Simulation summary

crystal; symmetry; system; theory; result; expt.
double perovskite strontium aluminum tantalate; -; Re incorporated on the Ta sublattice (ReTa), sublattice concentration 1/4; r²SCAN; "cell length a 7.783 Å; average nearest-neighbor distance at the 6-coordinate dopant site 1.974 Å; atomic volume change ΔΩ/Ω_0 -0.412 %"; -
C2SiTi; P-4m2; -; r²SCAN; "cell length a 3.182 Å; length of lattice vector c 9.257 Å; calculated density 3.542 g cm⁻³; average nearest-neighbour interatomic distance 1.946 Å; minimum distance between any two atoms 1.902 Å"; -
CuGeHfSi; P4/nmm; -; r²SCAN; "cell length a 3.725 Å; length of lattice vector c 8.980 Å"; -
2H-MoS2; P63/mmc; Cu substituting for Mo, 12.5% Cu; r2SCAN+D3(BJ); "cell length a 3.190 Å; length of lattice vector c 12.27 Å; average nearest-neighbor distance at the 6-coordinate dopant site 2.408 Å; atomic volume change ΔΩ/Ω_0 0.686 %"; -
NiSnZr4; P4/mcc; Sb incorporated on the Sn sublattice (SbSn), sublattice concentration 1/4; r²SCAN; "cell length a 6.686 Å; length of lattice vector c 5.598 Å; average nearest-neighbor distance at the 10-coordinate dopant site 2.972 Å; atomic volume change ΔΩ/Ω_0 -0.083 %"; -
CsCl-type uranium antimonide; -; -; GGA-PBEsol; cell length a 3.666 Å; -
beta-gallium(II) sulfide; -; -; r2SCAN+D3(BJ); "cell length a 3.580 Å; length of lattice vector c 15.50 Å"; a = 3.59, c = 15.44 Å (α, hexagonal)
hexagonal lutetium trihydride; -; Hf incorporated on the Lu sublattice (HfLu), sublattice concentration 1/6; r²SCAN; "cell length a 6.037 Å; length of lattice vector c 6.277 Å; average nearest-neighbor distance at the 11-coordinate dopant site 2.101 Å; atomic volume change ΔΩ/Ω_0 -3.657 %"; -
Fe3SiV2; P6_3/mmc; -; r²SCAN; "cell length a 4.656 Å; length of lattice vector c 7.621 Å; calculated density 6.906 g cm⁻³; average nearest-neighbour interatomic distance 2.432 Å; minimum distance between any two atoms 2.266 Å"; -
CoNiInSb; Pmma; -; r²SCAN; "cell length a 4.945 Å; unit-cell edge length b 4.030 Å; length of lattice vector c 6.907 Å"; -
CaSnZn; P6_3mc; -; r²SCAN; "cell length a 4.644 Å; length of lattice vector c 7.582 Å; calculated density 5.258 g cm⁻³; average nearest-neighbour interatomic distance 2.859 Å; minimum distance between any two atoms 2.769 Å"; a = 4.621, c = 7.643 Å
ordered Sn0.25Ge0.75Se0.125Te0.875; P1; -; GGA-PBEsol; "cell length a 4.200 Å; unit-cell edge length b 7.466 Å; length of lattice vector c 13.96 Å"; -
ordered Mg0.5Cd0.5S0.5Se0.5; Pm; -; HSE; "cell length a 5.897 Å; unit-cell edge length b 4.180 Å; length of lattice vector c 8.361 Å"; -
Ag2Al4MoNb; Pmm2; -; r²SCAN; "cell length a 3.861 Å; unit-cell edge length b 3.941 Å; length of lattice vector c 8.483 Å"; -
Al3Co; Cmcm; -; r²SCAN; "cell length a 2.895 Å; unit-cell edge length b 9.287 Å; length of lattice vector c 8.060 Å"; -
Ag4CuMg5; P4/mmm; Zn incorporated on the Ag sublattice (ZnAg) (8-fold site), sublattice concentration 1/16; r²SCAN; "cell length a 3.218 Å; length of lattice vector c 16.82 Å; average nearest-neighbor distance at the 8-coordinate dopant site 2.850 Å; atomic volume change ΔΩ/Ω_0 -0.250 %"; -
Cu2GeS2Te; Imm2; P incorporated on the S sublattice (PS), sublattice concentration 1/10; r²SCAN; "cell length a 3.915 Å; unit-cell edge length b 11.50 Å; length of lattice vector c 5.558 Å; average nearest-neighbor distance at the 4-coordinate dopant site 2.248 Å; atomic volume change ΔΩ/Ω_0 -0.034 %"; -
Ti2GeN; R-3m; -; r²SCAN; "cell length a 3.032 Å; length of lattice vector c 19.52 Å; calculated density 5.846 g cm⁻³; average nearest-neighbour interatomic distance 2.250 Å; minimum distance between any two atoms 2.083 Å"; -
5H-AlCaSi; P-6m2; -; r²SCAN; "cell length a 4.193 Å; length of lattice vector c 21.88 Å"; -
Ba3InO; R-3m; -; r²SCAN; "cell length a 7.779 Å; length of lattice vector c 9.545 Å"; -
rhodium metal (Rh); Fm-3m; Sc on a lattice site (ScRh), sublattice concentration 1/27; r²SCAN; "cell length a 3.813 Å; average nearest-neighbor distance at the 12-coordinate dopant site 2.695 Å; atomic volume change ΔΩ/Ω_0 1.082 %"; -
ordered Hf0.5Zr0.5Sb0.5As0.5; P-6m2; -; r²SCAN; "cell length a 3.921 Å; length of lattice vector c 13.24 Å"; -
lead(IV) oxide (PbO2); Pnma; -; r²SCAN; "cell length a 8.101 Å; unit-cell edge length b 3.521 Å; length of lattice vector c 5.642 Å"; -
Ag3La5; P4/mmm; Sr incorporated on the La sublattice (SrLa) (next to 8 Ag and 6 La), sublattice concentration 1/20; r²SCAN; "cell length a 3.848 Å; length of lattice vector c 16.21 Å; average nearest-neighbor distance at the 14-coordinate dopant site 3.592 Å; atomic volume change ΔΩ/Ω_0 0.291 %"; -